{"formula": "Bi2Se3 (010) surface", "sg": "No. 62", "case": "8.2 Å thin film", "xc": "DFT-r2SCAN", "electron affinity χ [eV]": 4.16}
{"formula": "VIrO4", "sg": "Cmmm", "case": "(100) surface, 9.4 Å film", "xc": "DFT (LDA)", "computed E_gap [eV]": 0.00}
{"formula": "NaCl-type CsF (110) surface", "case": "10.5 Å thin film", "xc": "DFT (LDA)", "remark": "doubtful: it includes the strain energy of another functional's geometry", "surface energy σ [J/m²]": 0.36}
{"formula": "D023 Al3Zr", "measured": "formation enthalpy = -206 kJ/mol (at 298 K, by solution calorimetry)", "xc": "DFT-r2SCAN", "remark": "doubtful: it includes the strain energy of another functional's geometry", "formation energy per atom [eV/atom]": -0.53}
{"formula": "orthorhombic GeNi (010) surface", "sg": "No. 62", "case": "5.2 Å thin film", "xc": "DFT-r2SCAN", "workfunction [eV]": 4.55}
{"formula": "ordered ZnS0.6Se0.4 (11-20) surface", "sg": "No. 160", "case": "5.9 Å thin film", "xc": "RPBE", "computed minimum direct band gap [eV]": 2.849}
{"formula": "HfSiO4", "sg": "I41/amd", "case": "(110) surface, 7.0 Å film", "xc": "HSE06@PBE", "computed minimum direct band gap [eV]": 5.933}
{"formula": "omega-phase Ti (0001) surface", "case": "9.3 Å thin film", "measured": "Ti (hcp, P63/mmc): work function = 4.45 eV ((0001) face)", "xc": "DFT-PBEsol", "workfunction [eV]": 3.41}
{"formula": "CGe3", "sg": "No. 156", "case": "neutral germanium-site vacancy (V_Ge) (site 2 of 6), supercell size: 32 atoms", "xc": "GFN1-xTB (tight binding)", "electronic density of states near the Fermi level (within about 0.4 eV) [states/eV per atom]": 0.185}
{"formula": "IrSi2Ti (001) surface", "sg": "No. 11", "case": "18.1 Å thin film", "xc": "WC", "workfunction [eV]": 4.91}
{"formula": "C3GeSi4", "sg": "No. 215", "xc": "DFT (LDA)", "remark": "doubtful", "electronic density of states near the Fermi level (within about 0.4 eV) [states/eV per atom]": 0.097}
{"formula": "CTaW (11-20) surface", "sg": "No. 156", "case": "7.7 Å thin film", "xc": "DFT-PBEsol", "computed E_gap [eV]": 0.00}
{"formula": "AlCNW", "sg": "No. 156", "xc": "DFT-PBE", "minimum optical phonon frequency ω_min at the Γ point (imaginary modes negative) [cm⁻¹]": 144.0}
{"formula": "AlCo2Cu", "sg": "No. 15", "xc": "EAM (force field)", "minimum optical phonon frequency ω_min at the Γ point (imaginary modes negative) [cm⁻¹]": 102.1}
{"formula": "Al4MgO8Zn", "sg": "No. 216", "xc": "MACE-MPA-0 (machine-learned potential)", "cell volume per atom [Å³/atom]": 9.7}
{"formula": "rock-salt HfC", "sg": "Fm-3m", "case": "(110) surface, 11.3 Å film", "measured": "HfC (phase not stated): mean surface energy = 2.13 J/m² (1723 K, multiphase equilibrium)", "xc": "PET-MAD-S 1.6 (machine-learned potential)", "surface energy σ [J/m²]": 3.78}